Q: What does PBEsol give for CoPtSi4 [#166]?
A: The density of states within about 0.4 eV of the Fermi energy is 0.218 states/eV per atom.

Task: estimate the PBEsol result for Th2ZnN3 [#71].
Answer: density of states within about 0.4 eV of the Fermi energy 0.220 states/eV per atom

Task: estimate the PBEsol result for CoZnO2 [#156] (AFM, alternating (10-10) planes) (remark: doubtful).
Answer: density of states within about 0.4 eV of the Fermi energy 0.354 states/eV per atom

Task: estimate the LDA result for ZnMnSeTe [#166] (AFM, alternating (0001) planes).
Answer: density of states within about 0.4 eV of the Fermi energy 0.577 states/eV per atom, spin polarization near E_F 10.14 %, maximum local spin moment 3.901 Bohr magnetons and total energy relative to the ferromagnetically initialized calculation 11.46 meV per Mn atom

Q: What does r2SCAN+SOC give for Zr3Ti4N7 [#12] (uniaxial strain ∥ [001]: +0.8%)?
A: The density of states within about 0.4 eV of the Fermi energy is 0.396 states/eV per atom.

Q: What does PBEsol give for TiNbO4 [#31] (+1.2% (100) biaxial strain)?
A: The density of states within about 0.4 eV of the Fermi energy is 0.399 states/eV per atom, the strain energy is 3.474 meV/atom and the mean biaxial stress (tension positive) is 4.493 GPa.

Q: What does LDA give for CrMoN2 [#156]?
A: The density of states within about 0.4 eV of the Fermi energy is 0.535 states/eV per atom.

Task: estimate the LDA result for Ta5NbC6 [#174].
Answer: density of states within about 0.4 eV of the Fermi energy 0.522 states/eV per atom

Q: What does LAK give for ordered Ta0.5Nb0.5C [#174] (-0.8% (0001) biaxial strain)?
A: The density of states within about 0.4 eV of the Fermi energy is 0.429 states/eV per atom.

Task: estimate the LDA result for polydymite (Ni3S4).
Answer: density of states within about 0.4 eV of the Fermi energy 0.626 states/eV per atom

Task: estimate the LDA result for Sc3B5N8 [Pmm2].
Answer: density of states within about 0.4 eV of the Fermi energy 0.092 states/eV per atom

Task: estimate the PBEsol result for Co3S4 [Fd-3m] (+0.75% biaxial strain in the (001) plane).
Answer: density of states within about 0.4 eV of the Fermi energy 0.602 states/eV per atom, strain energy 0.995 meV/atom and mean biaxial stress (tension positive) 1.648 GPa

Q: What does PBEsol give for RuCo3PdSi10 [#44]?
A: The density of states within about 0.4 eV of the Fermi energy is 0.379 states/eV per atom.

Task: estimate the WC result for Cu5Zn2O7 [#12].
Answer: density of states within about 0.4 eV of the Fermi energy 0.626 states/eV per atom, spin polarization near E_F -1.07 % and maximum local spin moment 0.149 Bohr magnetons

Q: What does PBE give for SrRuO3 [P4/mmm]?
A: The density of states within about 0.4 eV of the Fermi energy is 0.618 states/eV per atom and the maximum local spin moment is 1.101 Bohr magnetons.
As measured, SrRuO3 (Pnma) has an ordered moment of 1.4 μB (for Ru, neutron powder diffraction).

Task: estimate the PBE result for Ta3Fe3S8 [#166] (lattice fixed to that of Ru3Fe3S8) (remark: doubtful).
Answer: density of states within about 0.4 eV of the Fermi energy 0.690 states/eV per atom, spin polarization near E_F -29.72 % and maximum local spin moment 1.865 Bohr magnetons

Task: estimate the r2SCAN+D3(BJ) result for NbMo2WSe8 [#25] (+0.75% (010) biaxial strain).
Answer: density of states within about 0.4 eV of the Fermi energy 0.304 states/eV per atom, strain energy 1.646 meV/atom and mean biaxial stress (tension positive) 1.613 GPa

Task: estimate the optB86b-vdW result for KCo2In9 [#191].
Answer: density of states within about 0.4 eV of the Fermi energy 0.352 states/eV per atom

Task: estimate the PBE+D3(BJ) result for AgS [#15].
Answer: density of states within about 0.4 eV of the Fermi energy 0.380 states/eV per atom

Q: What does PBEsol give for Co4Cu3Al7 [#156] (uniaxial strain ∥ [11-20]: +1.6%)?
A: The density of states within about 0.4 eV of the Fermi energy is 0.659 states/eV per atom, the spin polarization near E_F is -31.10 % and the maximum local spin moment is 1.079 Bohr magnetons.

Task: estimate the LDA result for HfNbN2 [#5].
Answer: density of states within about 0.4 eV of the Fermi energy 0.334 states/eV per atom

Task: estimate the PBE result for NbTi3O8 [P2/m].
Answer: density of states within about 0.4 eV of the Fermi energy 0.343 states/eV per atom

Q: What does WC give for ordered Zr0.5Ti0.5N [#12]?
A: The density of states within about 0.4 eV of the Fermi energy is 0.396 states/eV per atom.

Q: What does r2SCAN+rVV10 give for W2MoReTe8 [#6]?
A: The density of states within about 0.4 eV of the Fermi energy is 0.319 states/eV per atom.